We ran DFT (PBEsol) on K<sub>2</sub>BiAsSnS<sub>6</sub> (space group P3) and found that its computed bandgap is 1.36 eV.
We ran DFT (PBE) on Na substituting for Li (Na<sub>Li</sub>) in LiSr<sub>2</sub>CoN<sub>2</sub> (space group P4<sub>2</sub>/mnm) (1/4 substitution) and found that its lattice parameter along the a axis is 5.493 Å, its unit-cell edge length c is 7.291 Å, its average nearest-neighbor distance at the 2-coordinate dopant site is 2.218 Å and its relative variation of the volume per atom is 2.818 %.
When a (1 1 0)-oriented surface of sinoite (Si<sub>2</sub>N<sub>2</sub>O) (18.8-Å-thick slab) is calculated with DFT (PBEsol), the computed bandgap is 3.74 eV.
We ran PBEsol0 on Cd substituting for Al (Cd<sub>Al</sub>) (site 3 of 3) in Al<sub>3</sub>GaO<sub>6</sub> (space group Cm) (1/12 substitution) and found that its computed maximum bandgap in the neighbourhood of the Fermi energy is 4.219 eV, its computed ε(lowest unoccupied) − ε(highest occupied) is 1.620 eV, its total spin moment m<sub>s</sub> of the cell is 1 Bohr magnetons and its maximum local spin moment is 0.513 Bohr magnetons. Experiment gives Al3GaO6 (alloy, R-3c) a band gap of 7.88 eV (film, XPS energy-loss onset).
We ran r2SCAN meta-GGA on LaRhGe<sub>3</sub> (space group I4mm) and found that its atomic volume is 19.8 Å³ per atom.
We ran DFT (PBE) on a neutral P vacancy in NiMoP2 (space group P63/mmc) (32-atom cell) and found that its average nearest-neighbor outward relaxation at the defect site is 0.039 Å and its maximum host-atom displacement Δr<sub>max</sub> is 0.108 Å.
When a 2D slab of SnSSe (space group C2/m) (1 ML) is calculated with RPBE+D3, the ionization potential is 6.04 eV.
We ran DFT (PBE) on Ba<sub>3</sub>BAsO<sub>3</sub> (space group P6<sub>3</sub>/mmc) and found that its lattice parameter along the a axis is 5.564 Å and its unit-cell edge length c is 13.97 Å. Experiment gives it a = 5.528, c = 13.606 Å (diffraction).
We ran r2SCAN meta-GGA on Ti<sub>3</sub>CrN<sub>4</sub> (space group P4/mmm) and found that its lattice parameter along the a axis is 2.988 Å and its unit-cell edge length c is 8.422 Å.
We ran DFT-LDA on a sheet of MnI2 (space group P-3m1) (1 layer) (remark: not the ground state) and found that its electron affinity is 4.75 eV.
When In<sub>2</sub>SeS (space group R3m) is calculated with DFT-LDA, the reciprocal of the direction-averaged inverse hole effective mass is 0.110 m₀.
When Ga2TeSe (space group R3m) is calculated with DFT (PBE) (remark: doubtful: the gap is so narrow that the bands may be inverted), the reciprocal of the direction-averaged inverse hole effective mass is 0.131 m₀.
When the wurtzite GaN (10-10) surface (11.2-Å-thick slab) is calculated with Tersoff (force field), the specific surface energy is 1.83 J/m^2.
When the quartz-type GeO<sub>2</sub> (0001) surface (7.6-Å-thick slab) is calculated with PBE0@PBE, the ionization potential is 9.98 eV.
We ran r2SCAN meta-GGA on the c-Si (0 0 1) surface (H-capped slab of thickness 5.4 Å) and found that its ionization potential is 5.57 eV.
We ran r2SCAN meta-GGA on the Mo<sub>5</sub>As<sub>4</sub> (1 1 0) surface (space group I4/m) (20.3-Å-thick slab) and found that its WF is 4.19 eV.